Formula, Space group, System, Theory, Remark, Formation energy [eV per atom], experiment
Ba3LaPb2, Immm, -, PBEsol, -, -0.45, -
VFe2NiP2, "Pmc2_1, no. 26", -, PBE, -, -0.42, -
TaWRu2, "Pmmm, no. 47", -, PW91, doubtful: it includes the strain energy of another functional's geometry, -0.06, -
MgZnSSe, "P3m1, no. 156", -, PBE, -, -1.03, -
IrCu2Al3, "Fmm2, no. 42", -, PBEsol, -, -0.26, -
CuCrV2O8, "C2/m, no. 12", -, PBE+U, -, -1.97, -
Y2Al3BN6, "Cm, no. 8", -, PET-MAD-S 1.6 (machine-learned potential), -, -1.30, -
Co2Ru3Si10, "I4/mmm, no. 139", -, PBE, doubtful: it includes the strain energy of another functional's geometry, -0.34, -
La5Sb3, P63/mcm, -, PBE, -, -1.01, "formation enthalpy -853.7 kJ/mol, or -1.106 eV/atom (300 K, direct-reaction isoperibol calorimetry)"
Cd5SeTe4, R3m, -, PBEsol, -, -0.39, -
LiAgCl2, Pmn21, -, PET-MAD-S 1.6+D3(BJ) (machine-learned potential), -, -1.36, -
Zr4C3N, Pm-3m, -, PBEsol, -, -1.23, -
Pb4CdSe3Te2, "Cm, no. 8", -, r²SCAN, doubtful: it includes the strain energy of another functional's geometry, -0.59, -
HfTiSe6, -, sheet, PBE, doubtful: it includes the strain energy of another functional's geometry, -0.90, -
TiHfN2, "P-6m2, no. 187", -, PET-OMat-S (machine-learned potential), -, -1.65, -
GaAlP2, "R3m, no. 160", -, vdW-DF-C09, doubtful: it includes the strain energy of another functional's geometry, -0.48, -
Pb2HfZrO6, P4/mmm, -, PBE, doubtful: it includes the strain energy of another functional's geometry, -2.52, -
HfZrPtAl, "F-43m, no. 216", -, PET-OMat-S (machine-learned potential), -, -0.38, -
PdCuIn, "P3m1, no. 156", -, r²SCAN, doubtful: it includes the strain energy of another functional's geometry, -0.27, -
KMnP2S7, "C2, no. 5", -, LDA, doubtful: it includes the strain energy of another functional's geometry, -0.60, -
SrCdF4, "P4/mmm, no. 123", -, PBE+D3(BJ), doubtful: it includes the strain energy of another functional's geometry, -3.05, -
Cs2In2Cr2O7, "P-31m, no. 162", -, PBE+U, -, -1.97, -
YCr2Fe10, Immm, -, PBE, -, 0.00, -
TiMoCo4, "F-43m, no. 216", -, MACE-MPA-0 (machine-learned potential), -, -0.11, -